r²SCAN predicts that scheelite-type NaIO4 (I4_1/a) (r2SCAN-D4 optimized structure) (remark: of the electrons alone, at long wavelengths) has a real part of the refractive index of 1.74 and a birefringence of 0.0492. Experimentally, it has a refractive index of 1.743 (powder, at 589 nm, along c, grain immersion in white light).

r²SCAN gives antifluorite Mg2Si (geometry optimized at the r²SCAN+rVV10 level) (remark: of the electrons alone, at long wavelengths) a real part of the refractive index of 3.57 and a birefringence of 0.000. Experiment gives it a refractive index of 4 (at 550 nm, approximate value).